DFT results

We ran r2SCANh on Cu15Mo8O32Tl (C2) and found that its calculated band gap with spin-orbit coupling is 2.21 eV, its density is 5.14 g/cm³ and its energy above competing phases is 55 meV/atom.

We ran r2SCAN+rVV10 on the V_Al× defect in AlTeY2 (Cmcm) (Al-rich) and found that its defect formation energy is 2.50 eV.

We ran r2SCAN+rVV10 on Bi4Sm5Te (I4/m) and found that its density is 8.85 g/cm³, its energy above competing phases is 0 meV/atom and its states at Fermi level is 0.23 per eV per atom.

When interstitial C in BaTi4O9 (Pmmn) is calculated with r2SCAN, against HSE06's band edges, the defect's donor level, below the conduction-band bottom is 0.81 eV and the defect's deepest level, from the nearer band edge is 0.99 eV.

When BiS6Y3 (P21/m) is calculated with HSE, the calculated band gap is 2.65 eV.

We ran r2SCAN+U on a (10-13) slab of Mn4O9Ta2 (P-3c1) and found that its surface energy is 1.01 J/m².

When PSe2Zr2 (R-3m) is calculated with vdW-DF-cx, the density is 5.70 g/cm³, the energy above competing phases is -7 meV/atom and the states at Fermi level is 0.32 per eV per atom.

When trizinc divanadate (Cmce) is calculated with py-sc-fermi, on r2SCAN's energies with HSE06's band edges (remark: or less), the log10 of the free electrons per cm³ at 300 K is 0.00.

We ran r²SCAN on NbNi4Rh (Cm) and found that its shear modulus is 87 GPa and its Young's modulus is 231 GPa.

We ran the study of adsorption in HSE06 (starting from r2SCAN's structures) on a (0001) slab of AlB2-type niobium diboride and found that its adsorption energy of H by HSE06 is -1.22 eV.

When AsMnNa (P4/nmm) is calculated with r²SCAN, the volume is 20.4 Å³ per atom. In experiments on AsMnNa (P4/nmm), the volume is 20.87 Å³/atom (diffraction).

We ran r2SCAN+rVV10 on Hg4Se6Si (Cc) and found that its energy of formation is -0.32 eV per atom.

We ran G0W0 with the Bethe-Salpeter equation (from r2SCAN) on ilmenite-type magnesium metagermanate (remark: estimated for the indirect exciton, with the direct one at 6.81 eV) and found that its calculated optical gap by G0W0 and the Bethe-Salpeter equation is 6.67 eV. In experiments on MgGeO3 (Pbca), the optical gap is 5.68 eV (polycrystal, 295 K, diffuse reflectance).

When NaMnGe (P4/nmm) is calculated with r²SCAN, the energy of the cheapest swap of two unlike atoms is 1.91 eV.

When a (11-1) slab of Bi6InO36Y17 (P1) is calculated with r²SCAN, the surface energy is 1.05 J/m².

We ran r²SCAN on Ta2AuAl3 (P63/mmc) and found that its energy of formation is -0.43 eV per atom.

We ran r²SCAN on the V_S× defect in KNbS2 (P63/mmc) and found that its change of the net moment by a vacancy is 0.00 μB.

We ran HSE on MgSe3Zn2 (Cc) and found that its calculated least direct gap is 2.79 eV and its calculated band gap with spin-orbit coupling is 2.66 eV.

We ran r²SCAN on a (107) slab of Ag4Zr3 (I4/mmm) and found that its work function is 3.98 eV.

We ran r²SCAN on Pd23Sb12Te12Zn (R3) and found that its shear modulus is 27 GPa and its Young's modulus is 75 GPa.

When Rh3Zn2Zr (P-3m1) is calculated with r²SCAN, the bulk modulus is 191 GPa.

When Al2HgSe4 (Fd-3m) is calculated with HSE, the calculated band gap is 1.37 eV.

We ran r2SCAN+rVV10 on BaSr3Ti4O12 (Im-3m) and found that its energy of formation is -3.51 eV per atom.

When the V_In defect in indium(I) fluoride (Pbcm) is calculated with a hydrogen-like model (on r2SCAN+rVV10's band mass) (remark: a hydrogen-like estimate), the defect's acceptor level by HSE06, above the valence-band top is 0.00 eV and the defect's deepest level by HSE06, from the nearer band edge is 0.00 eV.